According to PET-MAD-S 1.6 (machine-learned potential), Heusler LaAg2In (-1.5% equibiaxial strain in (110)) has a V/N of 23.2 Å³/atom. As measured, unstrained LaAg2In (Fm-3m) has a volume of 22.90 Å³/atom (diffraction).
According to PBE0@PBE, MgZnSi2O6 (No. 8) ((100)-plane biaxial strain: +1.5%, cell clamped out of plane) has a computed band gap of 6.23 eV.
According to MACE-MPA-0 (machine-learned potential), MnFePdNi5 (Amm2) has a lowest optical-branch frequency at the BZ center (negative for an imaginary mode) of 131.9 1/cm.
At the DFT-PBE level, Sr2MnFeO6 (Fm-3m) (at 2.5 GPa) shows a cell parameter a of 7.674 Å, a density of 5.614 g cm⁻³, an average nearest-neighbor distance ⟨d_NN⟩ of 2.075 Å, a minimum first-shell distance around Mn of 1.923 Å, a maximum first-shell Mn–neighbour separation r_max of 1.923 Å and a volume change of -1.551 %.
At the DFT-PBE level, Zn2As3I (No. 15) (-0.75% uniaxial deformation along [010]) shows a cell parameter a of 8.103 Å, a unit-cell parameter b of 9.301 Å, a lattice constant c of 7.825 Å, a density of 5.516 g cm⁻³, an average nearest-neighbor distance ⟨d_NN⟩ of 2.533 Å and a minimum first-shell distance around As of 2.453 Å.
At the DFT-PBEsol level, MgZnO2 (Ima2) (+2.25% uniaxial strain along [010], other dimensions held) shows a CBM effective mass of 0.24 m_e.
According to DFT-PBEsol, SnSiC2 (No. 156) has a density of states within about 0.4 eV of the Fermi energy of 0.209 states/eV per atom.
According to SevenNet-l3i5 (machine-learned potential), ZnSiPAs (No. 160) (-2% equibiaxial strain in (0001)) has a strain-induced change in total energy of 5.274 meV/atom and a mean in-plane stress (negative in compression) of -2.049 GPa.
According to DFT (LDA), Sn4Ge4Te9S3 (No. 1) (-1.5% uniaxial deformation along [100]) (remark: doubtful: the gap is so narrow that the bands may be inverted) has a reciprocal of the direction-averaged inverse hole effective mass of 0.643 m_e.
At the DFT-PBE level, Mn3O4 (F-43m) shows a density of states within about 0.4 eV of the Fermi energy of 0.611 states/eV per atom, a spin polarization P close to the Fermi level of 80.15 % and a maximum site-projected spin moment of 4.278 μ_B. In the lab, Mn3O4 (hausmannite, I41/amd) shows an ordered moment of 3.64 μB (for Mn, 4.7 K, octahedral B site).
At the DFT (LDA) level, HfTiNbN3 (No. 164) (P-3m1 chemical order, 33% hetero-pairs) (remark: doubtful: it includes the strain energy of another functional's geometry) shows a relative energy E_rel (reference: P3m1 ordering) of -0.894 meV/atom.
At the PET-OMAD-S (machine-learned potential) level, LuCuSn (No. 186) (-1.6% equibiaxial strain in (10-10)) shows a strain-induced change in total energy of 4.777 meV/atom and a mean in-plane stress (negative in compression) of -2.384 GPa.
According to DFT-PBEsol, CsKMnF6 (No. 216) has a density of 3.569 g cm⁻³, an average nearest-neighbor distance ⟨d_NN⟩ of 2.092 Å, a cell parameter a of 8.593 Å and a ⟨d⟩ from the K site to its 12 NNs of 3.056 Å.
At the MACE-MPA-0+D3(BJ) (machine-learned potential) level, YPaO4 (No. 141) (+3% equibiaxial strain in (001)) shows a V/N of 13.5 Å³/atom.
At the PW91 level, Pt2Pd (No. 164) shows a density of states within about 0.2 eV of the Fermi energy of 1.884 states/eV per atom and an average v_F of 3.354 10⁵ m/s.
According to PET-OMAD-S (machine-learned potential), Nb2Se3 (No. 11) (-2.4% uniaxial deformation along [100]) has a strain-induced change in total energy of 3.308 meV/atom and a longitudinal stress in uniaxial tension (+) or compression (−) of -2.204 GPa.
According to PET-MAD-S 1.6 (machine-learned potential), W3Ti2 (No. 12) has a V/N of 16.0 Å³/atom.
According to GW (G0W0@PBE), HfZrSi2O8 (I-4) (+2% uniaxial strain along [001]) has a computed band gap of 6.36 eV.
According to SevenNet-l3i5 (machine-learned potential), NiAs-type MoN (No. 194) (+1% equibiaxial strain in (0001)) has a strain-induced change in total energy of 3.203 meV/atom and a mean in-plane stress (negative in compression) of 4.924 GPa.
At the PET-OMat-S (machine-learned potential) level, TiTaMo (Imma) (+3.6% shear strain between [100] and [001]) shows a strain-induced change in total energy of 3.822 meV/atom and a τ_shear of 2.042 GPa.
At the DFT-HSE06 level, Ga2TeSe (No. 187) shows a computed E_g (direct) of 0.887 eV. In experiments on GaTe0.5Se0.5 (alloy, monoclinic, C2/m), the band gap is 1.8 eV (nanostructure, photoluminescence).
At the PET-OMat-S+D3(BJ) (machine-learned potential) level, Ga2AlSbAs2 (No. 156) (-1% uniaxial deformation along [11-20]) (remark: without LO-TO splitting) shows a highest Γ-point phonon frequency of 366 1/cm.
At the RPBE level, NiAs-type MnSb (P63/mmc) (spins alternating (0001) planes) shows a V/N of 21.1 Å³/atom. In the lab, MnSb (P63/mmc) shows a volume of 21.26 Å³/atom (diffraction).
According to DFT-PBE, SrZrO3 (No. 99) (under an applied pressure of 3 GPa) has a V/N of 14.3 Å³/atom. Measurements on SrZrO3 (Pnma) at ambient pressure find a volume of 13.79 Å³/atom (diffraction).